{"formula": "CoCs2O3", "sg": "P21/m", "xc": "r²SCAN+U", "largest site-resolved magnetic moment [μB]": 2.84, "saturation magnetization [T]": 0.00, "ferromagnetic stabilization energy relative to the lowest competing magnetic order [meV per magnetic atom]": -293}
{"formula": "Mn3K4F12", "sg": "I4/mmm", "xc": "PBE", "largest site-resolved magnetic moment [μB]": 3.61, "saturation magnetization [T]": 0.00, "ferromagnetic stabilization energy relative to the lowest competing magnetic order [meV per magnetic atom]": -14}
{"formula": "FeTi4GeSb2", "sg": "I4/mcm", "xc": "r2SCAN", "largest site-resolved magnetic moment [μB]": 2.79, "saturation magnetization [T]": 0.00, "absolute spin polarisation at the Fermi level [%]": 0.0, "ferromagnetic stabilization energy relative to the lowest competing magnetic order [meV per magnetic atom]": -9}
{"formula": "InMnNaS3", "sg": "P63mc", "xc": "r2SCAN", "largest site-resolved magnetic moment [μB]": 4.12, "saturation magnetization [T]": 0.00, "ferromagnetic stabilization energy relative to the lowest competing magnetic order [meV per magnetic atom]": -133}
{"formula": "EuLiBrCl2", "sg": "Pnma", "xc": "r2SCAN", "remark": "the magnetic order is undecided", "largest site-resolved magnetic moment [μB]": 6.88, "saturation magnetization [T]": 0.68, "ferromagnetic stabilization energy relative to the lowest competing magnetic order [meV per magnetic atom]": 0.0}
{"formula": "Au2NpGe2", "sg": "C2/m", "xc": "r2SCAN", "largest site-resolved magnetic moment [μB]": 3.85, "saturation magnetization [T]": 0.00, "absolute spin polarisation at the Fermi level [%]": 0.0, "ferromagnetic stabilization energy relative to the lowest competing magnetic order [meV per magnetic atom]": -13}
{"formula": "CoCsO2", "sg": "Immm", "xc": "r²SCAN+U", "largest site-resolved magnetic moment [μB]": 2.76, "saturation magnetization [T]": 0.00, "ferromagnetic stabilization energy relative to the lowest competing magnetic order [meV per magnetic atom]": -1, "observed": "CoCsO2 (Cmce): ordered moment = 2.628 μB (for Co, 300 K, neutron powder diffraction)"}
{"formula": "MnRb2Br4", "sg": "I4/mmm", "xc": "r²SCAN+rVV10", "largest site-resolved magnetic moment [μB]": 4.43, "saturation magnetization [T]": 0.00, "ferromagnetic stabilization energy relative to the lowest competing magnetic order [meV per magnetic atom]": -52}
{"formula": "SnNi3Li2O8", "sg": "C2/m", "xc": "r²SCAN+U", "largest site-resolved magnetic moment [μB]": 0.98, "saturation magnetization [T]": 0.16, "ferromagnetic stabilization energy relative to the lowest competing magnetic order [meV per magnetic atom]": 4}
{"formula": "IrTeO6", "sg": "R-3", "xc": "r2SCAN", "largest site-resolved magnetic moment [μB]": 0.92, "saturation magnetization [T]": 0.00, "absolute spin polarisation at the Fermi level [%]": 0.0, "ferromagnetic stabilization energy relative to the lowest competing magnetic order [meV per magnetic atom]": -73.8}
{"formula": "FeMnKSe2", "sg": "Pmn21", "xc": "r2SCAN", "remark": "the magnetic order is undecided", "largest site-resolved magnetic moment [μB]": 3.90, "saturation magnetization [T]": 0.00}
{"formula": "InCuCoGd6", "sg": "Immm", "xc": "r2SCAN", "largest site-resolved magnetic moment [μB]": 7.31, "saturation magnetization [T]": 2.20, "absolute spin polarisation at the Fermi level [%]": 17}